## InNi2Sb (space group Pmma, orthorhombic), +2% [001] uniaxial strain
DFT (PBE) results
largest Ni–ligand distance in the first coordination shell: 2.657 Å
mean transverse normal strain: -0.643 %

## NbWS4 (space group Cm)
SCAN results
N(E) within ~0.2 eV of E_F: 0.415 states/eV per atom

## GeO8SiSn2 (space group Cmmm, orthorhombic)
r2SCAN meta-GGA results
electron band mass: 0.25 mₑ

## NbSeTe (space group P6_3mc, hexagonal)
PBE+D3(BJ) results
relative energy vs. the P-6m2 ordering with 35% heteroatomic pairs: -4.640 meV per atom

## vacancy-ordered double perovskite Cl6K2Sn (space group Fm-3m, cubic)
DFT-LDA results
remark: doubtful
hole conductivity effective mass (directional harmonic mean): 1.144 mₑ

## GeSb2Te4, sheet, -0.75% biaxial strain in its plane
DFT (PBE) results
calculated band gap: 0.40 eV

## MnSe (space group I-4m2, tetragonal), +1% equibiaxial strain in (110)
DFT-LDA results
magnetic moment per atom: 0.00 μB per atom

## O6SnSr2Ti (space group Fm-3m, cubic)
rSCAN results
calculated band gap: 3.51 eV

## galena (PbS) (space group Fm-3m), -0.75% uniaxial strain along [001]
DFT (PBEsol) results
calculated minimum direct band gap: 0.184 eV
experiment: unstrained PbS (rocksalt, Fm-3m): smallest direct gap 0.41 eV (300 K)

## wurtzite InSb (space group P63mc)
DFT-LDA results
remark: without LO-TO splitting
highest phonon wavenumber at q = 0 (without LO–TO splitting): 182 cm^-1
experiment: InSb (zincblende, F-43m): highest zone-centre phonon 179.6 cm⁻¹ (300 K, polarized micro-Raman)

## AgCuHg2Na12O8 (space group Amm2, orthorhombic)
DFT (PBE) results
crystal density: 3.615 g/cm³
mean nearest-neighbour distance: 2.201 Å
lattice constant a: 4.579 Å
cell length b: 13.81 Å
c: 14.19 Å
average distance from the Hg site to its 2 nearest neighbors: 2.267 Å

## Ba4La2Ni6O13 (space group Fmmm)
PBE+U results
maximum spin magnetic moment on a single atom: 1.770 Bohr magnetons